Computed values

Experiment gives Sr2CuO3 (Immm) a volume of 14.54 Å³/atom (diffraction). r²SCAN predicts that Sr₂CuO₃ (Immm, orthorhombic) has a volume of 14.5 Å³ per atom.